{"compound": "TiMoGe2Si2", "space_group": "Amm2", "system": "+2% uniaxial strain along [001]", "method": "DFT (PBEsol)", "lowest optical phonon at the zone centre (negative if imaginary) [cm⁻¹]": 135.2}
{"compound": "Y-Cu-Ga compound YCu4Ga2", "space_group": "I4/mmm", "method": "HSE06 hybrid DFT", "density of states within about 0.2 eV of the Fermi level [states/eV per atom]": 0.249}
{"compound": "Ba3SrNb2O9 (barium strontium niobium oxide)", "space_group": "P-3m1", "system": "under biaxial strain of -3% in the (10-10) plane", "method": "r2SCAN meta-GGA", "energy relative to the unstrained cell [meV/atom]": 16.03, "mean in-plane stress, positive in tension [GPa]": -5.570}
{"compound": "Si2CGe", "space_group": "Pmm2", "system": "-1.5% [010] uniaxial strain", "method": "DFT-LDA", "computed band gap [eV]": 0.00}
{"compound": "ZnGePAs", "space_group": "R3m", "method": "r2SCAN meta-GGA", "formation energy [eV per atom]": -0.21}
{"compound": "Mg3Hg3S4Te2", "space_group": "P3m1", "method": "DFT (PBEsol)", "shear modulus (Hill average) [GPa]": 14.05, "Young's modulus (Hill average) [GPa]": 38.48, "elastic constant C11 [GPa]": 70.31, "elastic constant C12 [GPa]": 42.45, "elastic constant C13 [GPa]": 34.03, "elastic constant C33 [GPa]": 80.67}
{"compound": "Fe2As2O7", "space_group": "C2/m", "method": "HSE12s", "remark": "doubtful: it relaxed to a cell whose proportions differ from the given one's by over 8%", "largest spin moment on one atom [μB]": 3.668}
{"compound": "antifluorite K2O", "space_group": "Fm-3m", "method": "GW (G0W0@r2SCAN)", "computed band gap [eV]": 3.24}
{"compound": "MgGa2GeN4", "space_group": "I-42m", "system": "under uniaxial strain of -1.5% in the [001] direction, other dimensions fixed", "method": "PET-OMat-S (machine-learned potential)", "lowest optical phonon at the zone centre (negative if imaginary) [cm⁻¹]": 199.0}
{"compound": "Ti-Ta-Cu compound TiTaCu", "space_group": "P4/nmm", "system": "at the lattice parameters of TiWCu", "method": "r2SCAN meta-GGA", "resistivity from phonons at 300 K (in the basal plane) [μΩ cm]": 17.25, "resistivity from phonons at 300 K (along c) [μΩ cm]": 53.78, "electron-phonon coupling constant λ": 0.621, "electrons' mean free path at 300 K [nm]": 3.612}
{"compound": "Hf6Al3C2N", "space_group": "C2/m", "method": "HISS", "density of states within about 0.4 eV of the Fermi level [states/eV per atom]": 0.221, "energy of mixing from Hf2AlN and Hf2AlC in the R-3m structure [meV/atom]": -21.91}
{"compound": "BaHgAsH", "space_group": "P4/nmm", "method": "DFT-LDA", "lowest optical phonon at the zone centre (negative if imaginary) [cm⁻¹]": 46.97}
{"compound": "SrCd2F6 (strontium cadmium fluoride)", "space_group": "P-31m", "method": "vdW-DF-cx", "elastic Debye temperature [K]": 249.8}
{"compound": "Ga2SeSTe", "space_group": "Cc", "method": "r2SCAN meta-GGA", "mean distance from Se to its 3 nearest neighbours [Å]": 2.454, "mean distance from S to its 3 nearest neighbours [Å]": 2.335}
{"compound": "elemental nitrogen", "space_group": "P63/mmc", "method": "rev-vdW-DF2", "computed smallest direct gap [eV]": 6.927, "expt.": "N2 (Pa-3): optical gap = 8.5 eV (film, 6 K, VUV absorption)"}
{"compound": "BaS2O6", "space_group": "R3", "method": "r2SCAN+D3(BJ)", "remark": "without LO-TO splitting", "highest zone-center phonon [cm⁻¹]": 1232}